With r²SCAN, we obtain for Fe2TeSeS2 in Pm (ε_biax = +1% in the (100) plane) a volume per atom of 16.6 Å^3/atom.
Calculations on trigonal WMo$_{2}$S$_{2}$Se$_{2}$Te$_{2}$ in P3m1 (P3m1 order with 4% unlike pairs) with rVV10 yield a volume per atom of 22.5 Å^3/atom.
With rVV10, we obtain for C4H4I2ZnN2 in Imma (at 3 GPa) a volume per atom of 13.4 Å^3/atom.
Calculations on monoclinic ordered Zr$_{0.5}$Ti$_{0.5}$Se$_{2}$ in P2/m (-2% biaxial strain in the (001) plane) with r²SCAN+D3(BJ) yield a volume per atom of 22.9 Å^3/atom. As measured, unstrained Zr0.5Ti0.5Se2 (P2/m) has a volume of 23.13 Å³/atom (diffraction).